DFT results

Crystal  Symmetry  Case  Theory  Remark  Result  experimental value
tetragonal CaLaIr4As4  #123  -  LAK  -  formation energy per atom -0.70 eV atom⁻¹  -
tetragonal MnFe2Ga  #123  -  PET-OMat-S (machine-learned potential)  not the ground state  formation energy per atom -0.09 eV atom⁻¹  -
orthorhombic NiPt3Te4  #69  -  SevenNet-l3i5 (machine-learned potential)  without LO-TO splitting  ω_max(Γ) 227 cm-1  -
triclinic C14H16As2S6  #2  at 4 GPa  HSE06+D3(BJ)  -  calculated band gap Eg 1.13 eV  -
Ag2In2GaSn3  C222  +1% biaxial strain in the (100) plane  HSE06  doubtful: it relaxed to a cell whose proportions differ from the given one's by over 8%  calculated band gap Eg 0.00 eV  -
monoclinic IrAlCl6  #12  -  optB88-vdW  -  calculated Eg^dir 1.979 eV  -
orthorhombic Sc2PSbO8  #65  -  r2SCAN  -  formation energy per atom -2.63 eV atom⁻¹  -
monoclinic Fe2Pd2Ni5  #12  -  PBEsol  -  density of states within about 0.2 eV of the Fermi energy 0.821 states/eV per atom; near-EF spin polarization -60.79 %; maximum spin magnetic moment on a single atom 2.887 μB  -
tetragonal XeBr4  #87  at 4 GPa  HSE06+D3(BJ)  -  calculated band gap Eg 1.27 eV  -
Mg2AgAlTe4  I-42m  -1.5% biaxial strain in the (100) plane  vdW-DF-cx  -  directionally averaged hole effective mass (harmonic mean) 0.417 m_0  -
trigonal Co2Mg3  #164  lattice fixed to that of Co2In3  PBEsol+DMFT  -  largest local d moment surviving at long times in the paramagnet 0.573 μB; largest instantaneous d-electron local moment 1.378 μB; quasi-particle mass in units of the bare band mass 2.048  -
LaHAt2  R3m  on the lattice of LaFAt2  HSE06+D3  -  elastic modulus C33 11.32 GPa; elastic modulus C44 2.52 GPa; ν (Hill average) 0.233  -
Ba6ZrO8  Fm-3m  -  evGW@r2SCAN  -  calculated band gap Eg 4.27 eV  -
trigonal Pt2Al3  #164  +1% strain applied along the [11-20] axis  r2SCAN  -  average strain perpendicular to the loading direction -0.275 %  -
Ca2SiSe4  P21/m  on the lattice of Ca2SiS4  r2SCAN  -  directionally averaged hole effective mass (harmonic mean) 0.452 m_0  -
CaInSn  P63/mmc  at 0.5 GPa  PBEsol+D3(BJ)+SOC  doubtful  density of states within about 0.2 eV of the Fermi energy 0.359 states/eV per atom  -
Co2AuSn  P4/mmm  +1% biaxial strain in the (100) plane  PBEsol  -  magnetic moment per atom 0.31 μB/atom  -
triclinic C20H10Cl8O4  #2  -  HSE06+D3(BJ)  -  calculated Eg^dir 3.128 eV; directionally averaged hole effective mass (harmonic mean) 2.453 m_0  -
LaCu3O4  Pm-3n  at 8 GPa  mBEEF  -  density of states within about 0.4 eV of the Fermi energy 0.393 states/eV per atom  -
β-CsPbBr3  -  under uniaxial strain of -3% in the [001] direction, other dimensions fixed  PBEsol  -  directionally averaged hole effective mass (harmonic mean) 0.166 m_0; energy difference ΔE with respect to the unstrained lattice 6.679 meV/atom; σ (uniaxial, tension positive) -1.876 GPa  unstrained CsPbBr3 (Pnma): hole mass 0.24 m_e (single crystal, angle-resolved photoelectron spectroscopy)
orthorhombic Zr2TiPd2Si3  #36  lattice fixed to that of Zr2TiCo2Si3  PBEsol  -  density of states within about 0.4 eV of the Fermi energy 0.459 states/eV per atom  -
monoclinic ordered GeSe0.5Te0.5  #8  under biaxial strain of +1.5% in the (001) plane  SevenNet-0 (machine-learned potential)  -  energy difference ΔE with respect to the unstrained lattice 1.402 meV/atom; average in-plane stress (tensile positive) 0.547 GPa  -
monoclinic AuBiTe  #15  lattice fixed to that of AuSbTe  r2SCAN  doubtful: the gap is so narrow that the bands may be crossed or inverted  calculated band gap Eg 0.14 eV  -
W2Si3C5  Imm2  +3% uniaxial strain along [010]  MACE-MPA-0 (machine-learned potential)  -  volume 11.7 Å³ per atom  -
monoclinic Sc3Ti3P2As3Sb  #8  -  PET-MAD-S 1.6 (machine-learned potential)  without LO-TO splitting  ω_max(Γ) 343 cm-1  -
triclinic C10H12O8  #2  at 1 GPa  HSE06+D3  -  calculated band gap Eg 4.58 eV  -
monoclinic ordered Zr0.25Hf0.75Si0.75Ge0.25  #6  -  r2SCAN  -  volume 17.3 Å³ per atom  -
hexagonal ordered TiP0.5Sb0.5  #194  -  PBEsol  -  volume 17.5 Å³ per atom  -
rhombohedral Cu2Cr3SbSe8  #166  parallel spin configuration  r2SCAN  -  magnetic moment per atom 0.60 μB/atom  -
orthorhombic CuCd2GaS4  #31  lattice fixed to that of CuCd2GaSe4  HSE06  -  strong-absorption edge at α = 10 × 10⁴ cm⁻¹ 3.112 eV; reflectivity R(λ = 589 nm) 19.46 %; index of refraction at 589 nm 2.529; index of refraction at 193 nm 2.074; 193 nm extinction coefficient 1.567  -
trigonal Al2B6N5P3  #156  -  Hartree-Fock  -  calculated Eg^dir 8.360 eV  -
tetragonal MgSnO3  #99  -  PBEsol  -  formation energy per atom -1.83 eV atom⁻¹  -